ScAl2N3 (I-4m2), at 2.5 GPa / r²SCAN / cell parameter a: 3.187 angstrom / c: 13.64 angstrom / ρ_calc: 3.378 g cm⁻³ / average nearest-neighbour interatomic distance: 1.933 angstrom / shortest Sc–neighbor distance in the first coordination shell: 2.067 angstrom / longest Sc–X distance (X = first-shell neighbor): 2.067 angstrom
CuAu-ordered copper gallium selenide / HSE / cell parameter a: 3.934 angstrom / c: 5.714 angstrom / ρ_calc: 5.468 g cm⁻³ / average nearest-neighbour interatomic distance: 2.426 angstrom; vs measured: CuGaSe2 (chalcopyrite, I-42d): density 5.56 g/cm³
Cd2ZnSe3 (Cm) / r²SCAN / cell parameter a: 7.299 angstrom / length of lattice vector b: 4.217 angstrom / c: 10.43 angstrom / ρ_calc: 5.455 g cm⁻³ / average nearest-neighbour interatomic distance: 2.552 angstrom / average distance between Cd and its 4 nearest neighbours: 2.631 angstrom
ordered AlAs0.2Sb0.8 (R3m), at 0.5 GPa / r²SCAN / cell parameter a: 4.291 angstrom / c: 52.58 angstrom / ρ_calc: 4.141 g cm⁻³ / average nearest-neighbour interatomic distance: 2.601 angstrom / shortest As–neighbor distance in the first coordination shell: 2.463 angstrom / longest As–X distance (X = first-shell neighbor): 2.575 angstrom
barium antimonate (BaSb2O6) (P4/mmm), biaxial ε∥ = +2%, (001) plane / r²SCAN / cell parameter a: 4.027 angstrom / c: 7.985 angstrom / ρ_calc: 6.116 g cm⁻³ / average nearest-neighbour interatomic distance: 2.070 angstrom / shortest Sb–neighbor distance in the first coordination shell: 1.889 angstrom / longest Sb–X distance (X = first-shell neighbor): 2.103 angstrom
LiBiS2 (R-3m), biaxial ε∥ = -0.75%, (0001) plane / r²SCAN / cell parameter a: 3.928 angstrom / c: 19.02 angstrom / ρ_calc: 5.489 g cm⁻³ / average nearest-neighbour interatomic distance: 2.743 angstrom / shortest S–neighbor distance in the first coordination shell: 2.718 angstrom / longest S–X distance (X = first-shell neighbor): 2.818 angstrom
Y6C3Se2S (C2/m), biaxial ε∥ = +1.5%, (001) plane / r²SCAN / cell parameter a: 6.601 angstrom / length of lattice vector b: 11.43 angstrom / c: 6.808 angstrom / ρ_calc: 5.187 g cm⁻³ / average nearest-neighbour interatomic distance: 2.639 angstrom / shortest Se–neighbor distance in the first coordination shell: 2.913 angstrom
MoRu2 (I4/mmm) / r²SCAN / cell parameter a: 2.710 angstrom / c: 11.65 angstrom / ρ_calc: 11.56 g cm⁻³ / average nearest-neighbour interatomic distance: 2.665 angstrom
PbBi2S4 (R-3m) / r²SCAN+rVV10 / cell parameter a: 4.061 angstrom / c: 38.43 angstrom / ρ_calc: 6.838 g cm⁻³ / average nearest-neighbour interatomic distance: 2.821 angstrom; vs measured: PbBi2S4 (galenobismutite, Pnma): density 7.195 g/cm³ (calculated from unit cell, X-ray cell)
Mg5CdS3Se3 (Pmm2) / HSE / cell parameter a: 3.798 angstrom / length of lattice vector b: 5.378 angstrom / c: 11.45 angstrom / ρ_calc: 4.026 g cm⁻³ / average nearest-neighbour interatomic distance: 2.637 angstrom / average distance between S and its 6 nearest neighbours: 2.657 angstrom
Cu5In (C2/m) / GGA-PBEsol / cell parameter a: 4.539 angstrom / length of lattice vector b: 7.983 angstrom / c: 4.495 angstrom / ρ_calc: 9.295 g cm⁻³ / average nearest-neighbour interatomic distance: 2.565 angstrom / β angle of the conventional unit cell: 108.4 °
Zn3SnTe4 (I-42m) / r²SCAN / cell parameter a: 6.414 angstrom / c: 12.62 angstrom / ρ_calc: 5.281 g cm⁻³ / average nearest-neighbour interatomic distance: 2.714 angstrom
CrW2CN2 (C2), at 5 GPa / r²SCAN / cell parameter a: 6.229 angstrom / length of lattice vector b: 4.921 angstrom / c: 3.925 angstrom / ρ_calc: 13.26 g cm⁻³ / average nearest-neighbour interatomic distance: 2.115 angstrom / ⟨dNN⟩ (Cr site, 6-fold coordination): 2.143 angstrom
rubidium tellurate (Rb2TeO4) (I4/mmm) / r²SCAN / cell parameter a: 4.003 angstrom / c: 14.07 angstrom / ρ_calc: 5.339 g cm⁻³ / average nearest-neighbour interatomic distance: 2.183 angstrom
β-selenium(IV) oxide (Pmc21) / r²SCAN+D3(BJ) / cell parameter a: 5.089 angstrom / length of lattice vector b: 4.498 angstrom / c: 7.425 angstrom / ρ_calc: 4.337 g cm⁻³ / average nearest-neighbour interatomic distance: 1.684 angstrom / shortest O–neighbor distance in the first coordination shell: 1.623 angstrom; vs measured: SeO2 (downeyite, P42/mbc): density 4.161 g/cm³ (X-ray)
rock-salt BaTe (Fm-3m) / r²SCAN / cell parameter a: 7.062 angstrom / ρ_calc: 4.997 g cm⁻³ / average nearest-neighbour interatomic distance: 3.531 angstrom / shortest Ba–neighbor distance in the first coordination shell: 3.531 angstrom / longest Ba–X distance (X = first-shell neighbor): 3.531 angstrom; vs measured: a = 6.99 Å (powder, X-ray diffraction), density 5.13 g/cm³ (298 K)
KHO (P21) / r²SCAN / cell parameter a: 3.922 angstrom / length of lattice vector b: 3.966 angstrom / c: 5.593 angstrom / ρ_calc: 2.286 g cm⁻³ / average nearest-neighbour interatomic distance: 1.538 angstrom / average distance between K and its 9 nearest neighbours: 2.748 angstrom; vs measured: KHO (α, P21/m): density 2.12 g/cm³ (298 K)
LaPdMnGe2 (F222) / GGA-PBEsol / cell parameter a: 5.985 angstrom / length of lattice vector b: 5.992 angstrom / c: 10.42 angstrom / ρ_calc: 7.917 g cm⁻³ / average nearest-neighbour interatomic distance: 2.654 angstrom / average distance between Pd and its 4 nearest neighbours: 2.505 angstrom
AuPS2 (Pm) / r²SCAN+D3(BJ) / cell parameter a: 5.308 angstrom / length of lattice vector b: 3.221 angstrom / c: 5.525 angstrom / ρ_calc: 5.540 g cm⁻³ / average nearest-neighbour interatomic distance: 2.107 angstrom / average S nearest-neighbor distance: 2.083 angstrom
Sr2Ca (R-3m) / r²SCAN / cell parameter a: 4.181 angstrom / c: 30.98 angstrom / ρ_calc: 2.287 g cm⁻³ / average nearest-neighbour interatomic distance: 4.142 angstrom
CaPdF6 (Fm-3m) / r²SCAN / cell parameter a: 8.283 angstrom / ρ_calc: 3.044 g cm⁻³ / average nearest-neighbour interatomic distance: 1.947 angstrom / shortest F–neighbor distance in the first coordination shell: 1.906 angstrom / longest F–X distance (X = first-shell neighbor): 1.906 angstrom; vs measured: CaPdF6 (LiSbF6 type, R-3): density 3.81 g/cm³ (X-ray)
Ba2BiTaO6 (C2/m), uniaxial [001] strain of +1% / r²SCAN / cell parameter a: 10.48 angstrom / length of lattice vector b: 6.019 angstrom / c: 6.171 angstrom / ρ_calc: 7.982 g cm⁻³ / average nearest-neighbour interatomic distance: 2.175 angstrom / shortest O–neighbor distance in the first coordination shell: 1.995 angstrom
Na2Fe2OSe2 (I4/mmm) / r²SCAN / cell parameter a: 4.081 angstrom / c: 14.65 angstrom / ρ_calc: 4.513 g cm⁻³ / average nearest-neighbour interatomic distance: 2.373 angstrom; vs measured: a = 4.107, c = 14.641 Å (300 K, powder X-ray diffraction)
ordered SrS0.2Se0.8 (I4/mmm), at 1 GPa / r²SCAN / cell parameter a: 4.376 angstrom / c: 30.92 angstrom / ρ_calc: 4.410 g cm⁻³ / average nearest-neighbour interatomic distance: 3.065 angstrom / shortest S–neighbor distance in the first coordination shell: 3.022 angstrom / longest S–X distance (X = first-shell neighbor): 3.094 angstrom